HSE run on tetragonal MgScReN₄ (P4₁22) finished: computed band gap = 2.71 eV
r2SCAN+rVV10 run on orthorhombic Sr₂(CN₂)F₂ (Cmce) finished: shear modulus = 34 GPa, Young's modulus = 90 GPa
r²SCAN run on orthorhombic CeHf₂ON₃ (Pnma) finished: shear modulus = 108 GPa, Young's modulus = 273 GPa
r²SCAN run on rhombohedral Ac₃AsS₃(134̄1) slab (R3c) finished: surface energy = 0.86 J/m²
r²SCAN run on cubic Ca₄Rh₃H₁₂(110) slab (Im3̄m) finished: surface energy = 0.89 J/m²
r²SCAN run on VPt3 (P63/mmc) finished: magnetic moment = 0.00 μB per atom; vs lab value: VPt3 (Pm-3m): saturation moment per atom 0.025 μB (4.2 K, high-field magnetization to 150 kOe)
r2SCAN+rVV10 run on GaB4As5 (I-4) finished: magnetic moment = 0.00 μB per atom
r²SCAN run on orthorhombic Ca₂CdO₃ (Fddd) finished: density = 4.94 g/cm³, energy above competing phases = 0 meV/atom, cohesive energy = 4.87 eV/atom
GGA-PBEsol run on AcRh (P63/mmc) finished: density = 10.49 g/cm³, energy above competing phases = -69 meV/atom, states at Fermi level = 0.26 per eV per atom
r2SCAN+rVV10 run on hexagonal Mg₃BSb₃(101̄0) slab (P6₃/m) finished: surface energy = 0.38 J/m²
r2SCAN+U run on orthorhombic Fe₂VO₄(AsO₄) (Pmmn) finished: density = 4.28 g/cm³, energy above competing phases = 4 meV/atom
an optimally tuned hybrid (PBE-based) run on monoclinic Mg₁₃TeS₁₂ (C2/m) finished: tuned share of exact exchange at short range = 38.2 %, spread of the Wannier function that it's tuned on = 2.89 Å²
r²SCAN run on triclinic TiAgGe₂ (P1̄) finished: density = 7.61 g/cm³, energy above competing phases = 145 meV/atom, cohesive energy = 4.01 eV/atom, states at Fermi level = 0.45 per eV per atom
HSEsol run on CaB2C2 (I4/mcm) finished: volume = 10.3 Å³ per atom
r²SCAN run on tetragonal MgGa₂SiP₄ (I4̄) finished: formation energy = -0.48 eV per atom
HSE run on Mg3HfBe2B26 (C2) finished: computed band gap = 1.41 eV
r²SCAN run on orthorhombic KSc₃O₅(013) slab (Pnma) finished: adsorption energy of H2O by r2SCAN = -0.89 eV
r2SCAN+rVV10 run on C15 LaOs₂(111) slab finished: work function = 2.51 eV
r²SCAN run on triclinic UB₆O₁₂ (P1̄) finished: formation energy = -2.67 eV per atom
r²SCAN run on Ba3Ru2O9 (R-3c) finished: largest atomic moment = 0.94 μB, magnetisation = 0.23 T, size of the spin polarisation at Fermi level = 100 %, lead of parallel spins over the best other order = 9 meV per magnetic atom
r²SCAN run on TaVC2 (R-3m) finished: formation energy = -0.58 eV per atom
r2SCAN+rVV10, averaged at 300 K run on rhombohedral Ga₃Al₂O₆(AsO₄) (R3̄) finished: mean hole mass = 6.11 mₑ
r²SCAN run on orthorhombic MgB₂C₂(100) slab (Pnnm) (remark: may be polar) finished: surface energy = 1.82 J/m²
r2SCAN+U run on hexagonal PbV₂O₇ (P6₃/m) finished: shear modulus = 21 GPa, Young's modulus = 50 GPa